DFT (r2SCAN) run on Zn₇MgS₄Se₄ (space group P3m1), neutral sulfur vacancy (site 3 of 4), 48-atom supercell finished: computed widest band gap in the vicinity of the Fermi level = 1.867 eV, computed ε(lowest unoccupied) − ε(highest occupied) = 1.867 eV
N12-SX run on ZrHfSe₃Te (space group Pm), neutral tellurium vacancy (next to 2 Hf and 1 Zr), 24-atom supercell (remark: doubtful: the moment doesn't fit the electron count, so bands are partly filled on this k-mesh) finished: computed widest band gap in the vicinity of the Fermi level = 0.234 eV, computed ε(lowest unoccupied) − ε(highest occupied) = 0.000 eV, total spin magnetic moment of the cell = 1.498 μ_B, highest spin magnetic moment among all atomic sites = 0.217 μ_B
DFT-LDA run on ZnRb₂GeSe₄ (space group I4̄2m), phosphorus replacing selenium, 1-in-16 replacement (remark: doubtful) finished: computed widest band gap in the vicinity of the Fermi level = 1.337 eV
LDA+U run on β-bismuth tantalate, nickel replacing bismuth (site 2 of 2), x_Ni = 12.5% finished: computed widest band gap in the vicinity of the Fermi level = 0.974 eV, computed ε(lowest unoccupied) − ε(highest occupied) = 0.974 eV; vs measured: undoped BiTaO4 (P-1): band gap 3.06 eV (powder, UV-vis diffuse reflectance)
WC run on wurtzite gallium phosphide finished: computed widest band gap in the vicinity of the Fermi level = 1.315 eV, computed ε(lowest unoccupied) − ε(highest occupied) = 1.315 eV; vs measured: GaP (wurtzite, P63mc): band gap 2.13 eV (nanostructure, 4 K)
DFT-LDA run on PdN₂O₆, neutral oxygen vacancy (site 1 of 3) in a sheet, 36-atom supercell finished: computed widest band gap in the vicinity of the Fermi level = 1.573 eV, computed ε(lowest unoccupied) − ε(highest occupied) = 1.573 eV
rVV10 run on Sb₂Se₂Te (space group R3m), bismuth replacing antimony (next to 6 Se), 1-in-14 replacement finished: computed widest band gap in the vicinity of the Fermi level = 0.277 eV, computed ε(lowest unoccupied) − ε(highest occupied) = 0.277 eV
hybrid DFT (HSE06) run on AlCrLa₃S₇ (space group P6₃), selenium replacing sulfur (site 1 of 3), 1-in-14 replacement (remark: doubtful) finished: computed widest band gap in the vicinity of the Fermi level = 1.775 eV